compound	space group	system	theory	remark	result	lab value
Ta	Im-3m	-	BEEF-vdW	-	atomic volume 18.4 A^3/atom	volume 18.01 Å³/atom (diffraction)
LuYSb	P4/nmm	-	PET-MAD-S 1.6 (machine-learned potential)	-	VRH shear modulus G 31.19 GPa; Young's modulus (Voigt–Reuss–Hill average) 79.64 GPa; elastic modulus C11 84.92 GPa; elastic modulus C12 56.44 GPa; elastic modulus C13 28.32 GPa; elastic modulus C33 141.7 GPa	-
SnSc2ZnN4	Pm	-	r2SCAN	-	atomic volume 14.0 A^3/atom	-
CrTaTi	Imma	-	PBEsol	-	softest optical mode frequency at q = 0 (negative if unstable) 131.1 cm-1	-
PbInTi4N2	P-6m2	-	v2-sregTM	-	density of electronic states g(E) within roughly 0.2 eV on either side of the Fermi level 0.646 states/eV per atom	-
GdCuSTe	R-3m	-0.5% uniaxial strain along [0001]	HSE06	-	theoretical bandgap 1.70 eV	-
Sc2SnSe4	R-3m	-	TPSSh	-	theoretical bandgap 1.25 eV	-
MoTiS2Te2	P-6m2	-	optPBE-vdW	-	atomic volume 22.8 A^3/atom	-
RhCaO	P42/mmc	-	PBEsol	-	softest optical mode frequency at q = 0 (negative if unstable) 74.77 cm-1; 193 nm refractive index 1.848; Im(ñ) at 193 nm 1.104	-
B8 MgTe	-	+3% (0001) biaxial strain	PET-OMAD-S (machine-learned potential)	-	atomic volume 26.8 A^3/atom	unstrained MgTe (P63mc): volume 32.42 Å³/atom (diffraction)
CaCoNi2Ga4	R-3m	-	r2SCAN	doubtful: it includes the strain energy of another functional's geometry	E_f -0.38 eV atom⁻¹	-
Sc2PSb	P63/mmc	-	PET-OMat-S (machine-learned potential)	without LO-TO splitting	highest optical phonon frequency at Γ 304 cm-1	-
HfB12	Fm-3m	-	PBEsol	-	bulk modulus K 244 GPa	-
Ni2TiZrSi2	P-4m2	lattice parameters set to ZrTiPt2Si2 values	WC	-	hole effective mass (harmonic mean over directions) 0.802 m₀	-
foordite Nb2SnO6	-	ε_[100] = -2.4%, uniaxial	revTPSS	-	theoretical min. direct gap 1.776 eV	-
NbMn2MgO6	P1	-	HSE12	-	softest optical mode frequency at q = 0 (negative if unstable) 149.9 cm-1	-